Computed values

formula, space group, system, theory, remark, result, observed
tetragonal manganese gallium selenide (MnGa₂Se₄), I4̄2m, -, PBEsol+SOC, -, "largest spin moment on one atom 4.099 μB; largest orbital moment on one atom, in size 0.015 μB", "MnGa2Se4 (I-4): ordered moment = 4.8 μB (for Mn, neutron powder diffraction at 4.2 and 3 K)"
TiWP2, P-3m1, -, HISS, -, volume 14.3 Å³ per atom, -
NaAg3TiS4, P-43m, -, LDA, doubtful: it includes the strain energy of another functional's geometry, energy of formation -0.75 eV per atom, -
tetragonal La₂Hf₂O₅Se₂, I4/mmm, -, DD-RSH-CAM, -, computed smallest direct gap 3.301 eV, -
PtAl, C2/m, -, optB86b-vdW, -, "density of states within about 0.2 eV of the Fermi level 0.191 states/eV per atom; mean Fermi velocity 7.618 10⁵ m/s; Drude plasma energy (mean over directions) 4.877 eV; resistivity times mean free path, ρλ (mean over directions) 18.45 10⁻¹⁶ Ω m²", -
trigonal rubidium tellurite (Rb₂TeO₃), P321, ε_biax = -1.5% in the (0001) plane, HSE06, -, computed band gap 4.79 eV, -
VSe2, Pbca, -, MACE-MPA-0 (machine-learned potential), -, volume 19.2 Å³ per atom, -
tetragonal Ca₂PtAuN, P4/mmm, -, OFR2, -, density of states within about 0.2 eV of the Fermi level 0.448 states/eV per atom, -
rhombohedral Ba₂AuP, R3m, -, r2SCAN, -, computed smallest direct gap 1.041 eV, -
trigonal AlBN₂, P3m1, -, PBEsol, -, volume 8.2 Å³ per atom, -
tetragonal ordered AgIn₀.₅Ga₀.₅, P4/mmm, -, r2SCAN, -, density of states within about 0.2 eV of the Fermi level 0.316 states/eV per atom, -
trigonal Mg₂Al₂S₂Se₃, P3̄m1, uniaxial strain ∥ [11̄00]: -4.5%, rVV10, -, "energy relative to the unstrained cell 12.49 meV/atom; uniaxial stress, positive in tension -3.847 GPa", -